CaPbHgO2Cl2 [Cm] by HSE06 -> a-axis length 12.07 angstrom, unit-cell parameter b 3.751 angstrom, length of lattice vector c 7.707 angstrom, density 6.185 g/cm3, mean nearest-neighbour (NN) spacing 2.377 angstrom, average bond length from Pb to its 3 closest atoms 2.343 angstrom
alpha-PbO2-type SnO2 [Pbcn], Re substituting for Sn, 1 in 8 by HSE06 -> ΔE_sub 1.17 eV
InAuZrTe3 (010) [P21/m], 6.1 Å film by PBEsol -> surface energy σ 0.47 J m⁻²
YbAu3 [Pmmn] by HSE06 (remark: doubtful: it includes the strain energy of another functional's geometry) -> E_form -0.51 eV per atom
HfFeIr2Ni2Ga2 [P-4m2] by BEEF-vdW -> net spin moment 0.30 μB/atom
ZrIrCo4 [F-43m], substitutional Ni impurity at the Co site (Ni_{Co}), 1 in 16 by PBEsol -> a-axis length 6.691 angstrom, average bond length at the dopant site (6 nearest neighbors) 2.380 angstrom, change in average atomic volume -0.038 %
MgInAl [I4mm], neutral Mg-on-Al antisite, 27-atom cell by r²SCAN -> DOS within ~0.4 eV of E_F 0.413 states/eV per atom
V9Cu [Cmmm], (010) surface, 4.0 Å film by MACE-MPA-0 (machine-learned potential) -> surface energy σ 2.20 J m⁻²
epsilon-FeSi [P213], substitutional In impurity at the Si site (In_{Si}), 1 in 16 by OFR2 (remark: doubtful: it includes the strain energy of another functional's geometry) -> ΔE_sub 3.63 eV
SrV2O6 [C2/c] by r²SCAN (remark: doubtful) -> reciprocal of the direction-averaged inverse hole effective mass 4.459 m_e
SrCo3B2 [P6/mmm], neutral Sr-site vacancy (V_{Sr}), 36-atom cell, from the pure elements by HSE06 (remark: doubtful: it includes the strain energy of another functional's geometry) -> E_f -0.37 eV
Ni5Al3 [Pbam], (100) surface, 12.4 Å film by r2SCAN+rVV10 -> DOS within ~0.2 eV of E_F 0.507 states/eV per atom
Mo5Si3 [C2/c] by MS-PBEl -> DOS within ~0.4 eV of E_F 0.629 states/eV per atom
UReB3 [P63/mmc], Hf substituting for U, 1 in 6 by LDA -> DOS within ~0.4 eV of E_F 0.537 states/eV per atom
Al5P3As2 [C2], (100) surface, 17.6 Å film by r²SCAN -> ionisation energy 5.31 eV
delafossite ScCuO2 (11-20) [R-3m], 9.6 Å film by r2SCAN+D3(BJ)-ATM -> calculated electronic band gap 2.58 eV; vs expt.: bulk ScCuO2 (3-layer polytype, R-3m): optical gap 3.88 eV (powder, UV-vis absorption spectra)
Mg4IrCu2 (0001) [R-3m], 7.0 Å film by r²SCAN -> surface energy σ 0.92 J m⁻²
SrCu3O4 [Pm-3n], substitutional Sb impurity at the Cu site (Sb_{Cu}), 1 in 12 by vdW-DF-cx (remark: doubtful: it includes the strain energy of another functional's geometry) -> ΔE_sub -0.55 eV
Sc2AuAg3 [P4mm], substitutional Pb impurity at the Ag site (Pb_{Ag}) (next to 5 Ag and 5 Sc), 1 in 12 by r2SCAN-L -> DOS within ~0.4 eV of E_F 0.339 states/eV per atom
Ti4Ir2Ru [P-1] by PET-OMat-S (machine-learned potential) -> transverse acoustic velocity v_T in polycrystalline form 2.772 km s⁻¹, elastic Debye temperature θ_D 374.4 K
Na2CdSiSeS3 [Cm] by PET-OMAD-S (machine-learned potential) -> isotropic shear modulus μ (Hill approximation) 15.53 GPa, Hill-averaged Young's modulus 40.29 GPa, maximum phonon frequency at Γ (simulation cell) 489.3 cm-1, mixing energy relative to Na2CdSiSe4 and Na2CdSiS4 in the I-42m structure 3.241 meV/atom, Poisson's ratio (Voigt–Reuss–Hill average) 0.297, longitudinal wave velocity of the polycrystalline aggregate 3.885 km s⁻¹
Ta6Nb5 (100) [C2/m], 5.9 Å film by r2SCAN+rVV10 -> DOS within ~0.2 eV of E_F 1.199 states/eV per atom
CdNi3O4 [Pm-3n] by r²SCAN -> a-axis length 5.419 angstrom, density 7.356 g/cm3, mean nearest-neighbour (NN) spacing 1.970 angstrom, average bond length from Cd to its 8 closest atoms 2.347 angstrom
LaLuO3 (11-20) [P3m1], 7.5 Å film by r²SCAN -> electron affinity χ 1.04 eV
TaNbCrRu (110) [P4mm], 4.4 Å film by PBEsol+SOC -> DOS within ~0.2 eV of E_F 1.216 states/eV per atom, largest single-site spin moment (m_max) 1.442 Bohr magnetons, maximum absolute local orbital moment 0.036 Bohr magnetons
Sc4SiTe3 [I4/mmm], substitutional I impurity at the Te site (I_{Te}) (site 1 of 2), 1 in 15 by r²SCAN -> DOS within ~0.4 eV of E_F 0.480 states/eV per atom
Pd8Ag, (100) thin film, about 8 Å thick ({110} on the underlying cubic axes) by r²SCAN -> WF 4.61 eV
La2OS2 [Cmc21] by SevenNet-l3i5 (machine-learned potential) -> isotropic shear modulus μ (Hill approximation) 28.87 GPa, Hill-averaged Young's modulus 76.24 GPa, Poisson's ratio (Voigt–Reuss–Hill average) 0.321, longitudinal wave velocity of the polycrystalline aggregate 4.612 km s⁻¹, transverse acoustic velocity v_T in polycrystalline form 2.370 km s⁻¹, elastic Debye temperature θ_D 277.3 K
Pb5S2I6 [C2/m], isolated sheet, 3 layers by rVV10 -> ionisation energy 5.91 eV
NbWMo2Si8 [I4/mmm] by r²SCAN -> DOS within ~0.4 eV of E_F 0.219 states/eV per atom
SrFeO6I [P312], neutral interstitial I (I_{i}), 27-atom cell by r²SCAN (remark: not the ground state) -> calculated max. energy gap near E_F 0.609 eV, calculated HOMO-LUMO gap 0.264 eV
SnGeS2Se2 [Cm], sheet, 2 layers by TM -> calculated electronic band gap 0.45 eV